Simulation summary

We ran MACE-MPA-0 (machine-learned potential) on NiCu7 in Cmmm, No. 65 (external pressure of 12 GPa) and found that its mean atomic volume is 11.0 A^3/atom.
We ran rigid-ion Morse (force field) on Ba3Ti2SnO9 in Pmm2, No. 25 (+1.6% strain applied along the [100] axis) (remark: doubtful) and found that its mean atomic volume is 13.3 A^3/atom.
When Hg2SO4 in P2/c, No. 13 (-2% isotropic strain within the (001) plane) is calculated with vdW-DF2, the mean atomic volume is 17.8 A^3/atom. Measurements on unstrained Hg2SO4 (P2/c) find a volume of 16.61 Å³/atom (diffraction).
We ran PBEsol on Ta5Co11 in P4mm and found that its mean atomic volume is 12.2 A^3/atom.
We ran PET-OMAD-S (machine-learned potential) on ordered In0.5Ga0.5Sb in Cm, No. 8 (+2.4% isotropic strain within the (100) plane) and found that its mean atomic volume is 32.5 A^3/atom.
We ran rev-vdW-DF2 on CoPtGeSi in P4mm and found that its mean atomic volume is 13.8 A^3/atom.
When MnNi3O4 in P2/m, No. 10 (+1% isotropic strain within the (001) plane) is calculated with PBEsol, the mean atomic volume is 9.2 A^3/atom.
When NbSe2F in Amm2, No. 38 (external pressure of 2 GPa) is calculated with PBEsol, the mean atomic volume is 25.4 A^3/atom.